Calculated properties

| formula | symmetry | case | method | remark | result | experiment |
|---|---|---|---|---|---|---|
| HgMo2F6 | #225 | - | r²SCAN | - | formation energy from the elements -2.16 eV per atom | - |
| KCoO2 | #92 | - | r²SCAN+U | - | atomic volume 15.8 Å3/atom | KCoO2 (P4/nmm): volume = 14.36 Å³/atom (diffraction) |
| LaMnH3 | P4/mmm | - | r²SCAN | - | mass density 5.90 g/cm^3; decomposition energy (negative if stable) 235 meV/atom; cohesive energy of the solid 3.15 eV per atom; DOS(EF) 0.47 per eV per atom | - |
| Ba3VO5 | #140 | - | r²SCAN | - | mass density 5.75 g/cm^3; decomposition energy (negative if stable) -10 meV/atom; cohesive energy of the solid 5.72 eV per atom | - |
| Cs2CdPdCl6 | Fm-3m | - | r²SCAN | - | calculated band gap 0.31 eV | - |
| RbTi(SO4)2 | C2/m | - | r²SCAN | - | mass density 2.84 g/cm^3; decomposition energy (negative if stable) 35 meV/atom; cohesive energy of the solid 4.85 eV per atom | - |
| TaBr2Cl3 | #59 | - | rev-vdW-DF2 | the crystal is unstable | hydrolysis energy (forming HCl) -0.82 eV per H₂O | - |
| ZrTi2B2O | #65 | - | GGA-PBE | - | bulk modulus B0 214 GPa | - |
| GdBiS3 | #161 | - | r²SCAN+rVV10 | - | bulk modulus B0 67 GPa | - |
| BaSi6ON8 | #58 | gap: G0W0, wavelength: 589, thickness: 500 | an independent-particle absorption spectrum (r²SCAN, shifted to G0W0's gap) | - | calculated offset of the absorption edge above Eg 0.63 eV; refractive index at 589 nm 1.92; birefringence value (Δn) at λ = 589 nm 0.018 | - |
| TiSb2 (titanium diantimonide) | #140 | - | r²SCAN+rVV10 | - | magnetization M 0.00 μB per atom | - |
| HgIO3 | #12 | - | HSE06 | - | magnetization M 0.00 μB per atom | - |